{"compound": "chalcopyrite CuInS2", "method": "vdW-DF-cx", "remark": "without LO-TO splitting", "maximum zone-center phonon frequency (no LO-TO splitting) [cm⁻¹]": 317, "experiment": "highest zone-centre phonon 328 cm⁻¹ (infrared spectroscopy)"}
{"compound": "zinc-blende CuCl", "space_group": "F-43m", "method": "revTPSS", "remark": "without LO-TO splitting", "maximum zone-center phonon frequency (no LO-TO splitting) [cm⁻¹]": 145, "experiment": "highest zone-centre phonon 166 cm⁻¹ (4.2 K, inelastic neutron scattering)"}
{"compound": "Ti2AlC MAX phase", "method": "PET-OMat, harmonic, on a structure that the potential relaxed and DFT didn't", "remark": "without LO-TO splitting", "maximum zone-center phonon frequency (no LO-TO splitting) [cm⁻¹]": 648}
{"compound": "rock salt NbC", "method": "r2SCAN+D4", "remark": "without LO-TO splitting", "maximum zone-center phonon frequency (no LO-TO splitting) [cm⁻¹]": 516, "experiment": "zone-centre TO phonon 17 THz (zone-centre optical mode, TO and LO not distinguished)"}
{"compound": "B2 CsBr", "method": "LAK", "remark": "without LO-TO splitting", "maximum zone-center phonon frequency (no LO-TO splitting) [cm⁻¹]": 76, "experiment": "highest zone-centre phonon 76.39 cm⁻¹ (measured phonon dispersion)"}
{"compound": "9R-BaRuO3", "method": "DFT-PBEsol", "remark": "without LO-TO splitting", "maximum zone-center phonon frequency (no LO-TO splitting) [cm⁻¹]": 672, "experiment": "highest zone-centre phonon 625 cm⁻¹ (9-layer polytype, single crystal, 300 K, Raman scattering)"}
{"compound": "rock salt PbSe", "method": "RPBE", "remark": "negative for an imaginary frequency, though too near zero to be told from a real one; without LO-TO splitting", "maximum zone-center phonon frequency (no LO-TO splitting) [cm⁻¹]": -18, "experiment": "zone-centre TO phonon 44 cm⁻¹ (NaCl type, 77 K)"}
{"compound": "alpha-CsCl", "space_group": "Pm-3m, #221", "method": "optB88-vdW", "remark": "without LO-TO splitting", "maximum zone-center phonon frequency (no LO-TO splitting) [cm⁻¹]": 102, "experiment": "CsCl (Pm-3m): highest zone-centre phonon 101 cm⁻¹ (film, far-infrared transmission)"}
{"compound": "orthorhombic Sb2Se3", "space_group": "Pnma", "method": "hybrid DFT (HSE06)", "remark": "without LO-TO splitting", "maximum zone-center phonon frequency (no LO-TO splitting) [cm⁻¹]": 243, "experiment": "highest zone-centre phonon 213.3 cm⁻¹ (orthorhombic Pbnm, single crystal, Raman spectroscopy)"}
{"compound": "geikielite (MgTiO3)", "space_group": "R-3, #148", "method": "r2SCAN+D3", "remark": "without LO-TO splitting", "maximum zone-center phonon frequency (no LO-TO splitting) [cm⁻¹]": 725, "experiment": "highest zone-centre phonon 714 cm⁻¹ (powder, 293 K, Raman spectroscopy)"}
{"compound": "rock salt MnO", "space_group": "Fm-3m, #225", "method": "PBE+D3", "remark": "D3 may have made this false; without LO-TO splitting", "maximum zone-center phonon frequency (no LO-TO splitting) [cm⁻¹]": 151, "experiment": "highest zone-centre phonon 267.8 cm⁻¹ (rock salt, paramagnetic, single crystal, 300 K, inelastic neutron scattering)"}
{"compound": "ceria (CeO2)", "space_group": "Fm-3m, #225", "method": "r2SCANh", "remark": "without LO-TO splitting", "maximum zone-center phonon frequency (no LO-TO splitting) [cm⁻¹]": 446, "experiment": "highest zone-centre phonon 464 cm⁻¹ (cubic fluorite, ceramic, 300 K, Raman scattering)"}
{"compound": "rock salt RbI", "method": "vdW-DF2", "remark": "without LO-TO splitting", "maximum zone-center phonon frequency (no LO-TO splitting) [cm⁻¹]": 77, "experiment": "RbI (Fm-3m): highest zone-centre phonon 76 cm⁻¹ (film, far-infrared transmission)"}
{"compound": "spinel ZnCo2O4", "method": "vdW-DF-cx", "remark": "without LO-TO splitting", "maximum zone-center phonon frequency (no LO-TO splitting) [cm⁻¹]": 695, "experiment": "ZnCo2O4 (spinel, Fd-3m): highest zone-centre phonon 686.31 cm⁻¹ (A1g, Raman-active modes only, cation-disordered electrodeposited film)"}
{"compound": "ilmenite NiTiO3", "method": "optB86b-vdW", "remark": "without LO-TO splitting", "maximum zone-center phonon frequency (no LO-TO splitting) [cm⁻¹]": 656, "experiment": "highest zone-centre phonon 705 cm⁻¹ (powder, Raman spectroscopy)"}
{"compound": "chalcopyrite ZnGeP2", "space_group": "I-42d", "method": "HSE06+D3", "remark": "without LO-TO splitting", "maximum zone-center phonon frequency (no LO-TO splitting) [cm⁻¹]": 422, "experiment": "highest zone-centre phonon 399 cm⁻¹ (optical phonon spectroscopy)"}
{"compound": "K2SO4", "space_group": "Pnma", "method": "AM05", "remark": "without LO-TO splitting", "maximum zone-center phonon frequency (no LO-TO splitting) [cm⁻¹]": 1145, "experiment": "highest zone-centre phonon 1146 cm⁻¹ (powder, Raman)"}
{"compound": "rock salt YbS", "space_group": "Fm-3m, #225", "method": "DFT-PBEsol", "remark": "without LO-TO splitting", "maximum zone-center phonon frequency (no LO-TO splitting) [cm⁻¹]": 241, "experiment": "zone-centre TO phonon 199 cm⁻¹ (IR)"}
{"compound": "Cs2SnI6", "space_group": "Fm-3m", "method": "hybrid DFT (HSE06)", "remark": "without LO-TO splitting", "maximum zone-center phonon frequency (no LO-TO splitting) [cm⁻¹]": 163}
{"compound": "orthorhombic Ag2WO4", "space_group": "Pnn2, #34", "method": "rev-vdW-DF2", "remark": "without LO-TO splitting", "maximum zone-center phonon frequency (no LO-TO splitting) [cm⁻¹]": 849, "experiment": "Ag2WO4 (Fd-3m): highest zone-centre phonon 912 cm⁻¹ (powder, micro-Raman)"}
{"compound": "HgCl", "space_group": "I4/mmm", "method": "revPBE", "remark": "it relaxed far from the starting structure; without LO-TO splitting", "maximum zone-center phonon frequency (no LO-TO splitting) [cm⁻¹]": 297, "experiment": "highest zone-centre phonon 275 cm⁻¹ (Raman scattering)"}
{"compound": "tetragonal ZnMn2O4", "space_group": "I41/amd, #141", "method": "optB86b-vdW", "remark": "without LO-TO splitting", "maximum zone-center phonon frequency (no LO-TO splitting) [cm⁻¹]": 648, "experiment": "highest zone-centre phonon 679 cm⁻¹ (tetragonal spinel, ceramic, 300 K, micro-Raman scattering)"}
{"compound": "delafossite CuInO2", "method": "vdW-DF3-opt2", "remark": "without LO-TO splitting", "maximum zone-center phonon frequency (no LO-TO splitting) [cm⁻¹]": 644, "experiment": "highest zone-centre phonon 678 cm⁻¹ (3-layer polytype, powder, Raman)"}
{"compound": "rhombohedral Cs4PbBr6", "method": "RPBE", "remark": "without LO-TO splitting", "maximum zone-center phonon frequency (no LO-TO splitting) [cm⁻¹]": 108, "experiment": "Cs4PbBr6 (R-3c): highest zone-centre phonon 126 cm⁻¹ (film, Raman spectroscopy)"}